Compound, Space group, System, Functional, Remark, Result, measured
Co-Ti-Fe compound Co4Ti3Fe, Im-3m, -, SevenNet-l3i5 (machine-learned potential), -, lowest optical phonon at the zone centre (negative if imaginary) -63.43 cm⁻¹, -
BeCd3SeTe3, Pmm2, -, mBJ, -, computed band gap 1.9 eV, -
Ba-Cu-In-Sn compound BaCuInSn, R3m, -, AM05, -, density of states within about 0.2 eV of the Fermi level 0.487 states/eV per atom; mean Fermi velocity 4.172 10⁵ m/s, -
CuAu-type CuInS2, -, -, LDA, -, shear modulus (Hill average) 28.35 GPa; Young's modulus (Hill average) 76.47 GPa; elastic constant C11 135.3 GPa; elastic constant C12 46.53 GPa; elastic constant C13 72.09 GPa; elastic constant C33 107.2 GPa, -
GaAlSb2, P3m1, +1% uniaxial strain along [0001], PET-OMAD-S+D3(BJ) (machine-learned potential), -, "energy relative to the unstrained cell 0.775 meV/atom; uniaxial stress, positive in tension 0.907 GPa", -
scandium bismuth oxide ScBiO3, Cc, (001)-plane biaxial strain: +1.5%, HSE06, -, computed band gap 4.0 eV, -
Mg-Rh-In compound MgRh2In, Fm-3m, -, AM05, -, volume 16 Å³ per atom, -
As2Cr3O2Sr2, I-4m2, (001)-plane biaxial strain: -3%, r²SCAN, -, net magnetic moment 0.4 μB per atom, -
cadmium mercury selenide CdHgSe2, Cm, -, PBEsol+D3, doubtful: this method may have relaxed the cell to another structure than the given one; without LO-TO splitting, highest zone-center phonon frequency 206 cm⁻¹, -
Hf-Au-Ag-Zn compound HfAuAgZn, F-43m, -, WC, -, formation energy -0.3 eV per atom, -
Hg3MgSe3Te, P3m1, -, AM05, -, volume 30 Å³ per atom, -
AlGeSbSe, P3m1, -, LDA, -, mean electron effective mass 0.11 electron masses, -
Heusler InMgNi2, -, -, PET-OMat-S (machine-learned potential), -, lowest optical phonon at the zone centre (negative if imaginary) 127.0 cm⁻¹, -
tungsten niobium germanide WNbGe2, P-6m2, -, r2SCAN+SOC, -, density of states within about 0.2 eV of the Fermi level 0.539 states/eV per atom; mean Fermi velocity 3.939 10⁵ m/s, -
Cd4S7SeZn4, P3m1, -, r²SCAN, -, formation energy -0.9 eV per atom, -
C6NbSi5, P3m1, -, r2SCAN+D3(BJ)-ATM, -, density of states within about 0.4 eV of the Fermi level 0.181 states/eV per atom, -
Na3WO3F3, R3, -, r²SCAN, doubtful, hole mass (harmonic mean over directions) 9.051 m_e, -
Y-Zn-Al-In compound Y6Zn2AlIn3, I4mm, -, AM05, -, density of states within about 0.4 eV of the Fermi level 0.633 states/eV per atom, -
Ti2TaW3, P3m1, -, MACE-MPA-0 (machine-learned potential), -, formation energy -0.1 eV per atom, -
indium gallium antimonide In3GaSb4, P-4m2, -, HSE06, -, formation energy -0.2 eV per atom, -
WZ InP, -, -, PBEsol, -, lowest optical phonon at the zone centre (negative if imaginary) 52.16 cm⁻¹; mean lattice thermal conductivity at 300 K 59.87 W/(m K); lattice thermal conductivity across the c axis at 300 K 60.30 W/(m K); lattice thermal conductivity along the c axis at 300 K 59.01 W/(m K); mean lattice thermal conductivity at 300 K with a single isotope of each element 60.35 W/(m K), "InP (zincblende, F-43m): thermal conductivity 0.67 W/(cm K) (300 K, n-type, 7e15 to 2e17 cm-3, macrocrystalline), thermal conductivity 70 W/(m K) (298 K)"
yttrium gold germanide Y3Au2Ge, P4/mmm, -, PBEsol, -, "density of states within about 0.2 eV of the Fermi level 0.718 states/eV per atom; Drude plasma energy (mean over directions) 4.129 eV; Drude plasma energy (in the basal plane) 4.400 eV; Drude plasma energy (along c) 3.524 eV; resistivity times mean free path, ρλ (mean over directions) 15.03 10⁻¹⁶ Ω m²; resistivity times mean free path, ρλ (in the basal plane) 13.21 10⁻¹⁶ Ω m²", -
CdMgS2Te2Zn2, Cm, -, PBEsol, doubtful, static dielectric constant 10, -
Bi2Sb2SeSTe4, P2/m, -, r2SCAN+D3(BJ), -, density 6.782 g/cm³; mean distance to the nearest neighbour 2.975 Å; lattice constant a 7.328 Å; lattice constant b 4.227 Å; lattice constant c 10.44 Å; β of the conventional cell 103.6 °, -
magnesium hafnium phosphide MgHfP2, R-3m, -, PET-OMat-S (machine-learned potential), -, highest zone-centre vibration of the computed cell 330.4 cm⁻¹, -
cubic BN, -, shear strain of +3% between the [110] and [001] directions, PBEsol on HSE06 bands + SOC, -, electron mobility at 300 K (mean over directions) 1171 cm²/(V s); hole mobility at 300 K (mean over directions) 484.4 cm²/(V s), "BN (zincblende, F-43m): electron mobility 200 cm²/(V s) (n-type, highest achieved, donor density 6e16 cm-3); unstrained BN (cubic, F-43m): hole mobility 500 cm²/(V s) (300 K)"
silver hafnium phosphide Ag2HfP2, P-3m1, -, r²SCAN, without LO-TO splitting, highest zone-center phonon frequency 300 cm⁻¹, -
tin silicide SnSi7, P-4m2, (001)-plane biaxial strain: +0.5%, r²SCAN, -, volume 22 Å³ per atom, -
Li2PtO3, C2/m, +2.25% uniaxial strain along [100], B3LYP, -, computed band gap 4.0 eV, unstrained Li2PtO3 (C2/m): band gap 2.3 eV (UV-visible reflectance)
K4CuP2S8, P-1, -, r²SCAN, -, net magnetic moment 0.1 μB per atom, -
Ca-Pd-Cu-Ga compound CaPdCuGa, R3m, -, r2SCAN+SOC, -, computed band gap 0.0 eV, -
niobium vanadium carbide NbVC, I-42d, -, PET-MAD-S 1.6 (machine-learned potential), -, lowest optical phonon at the zone centre (negative if imaginary) 95.31 cm⁻¹, -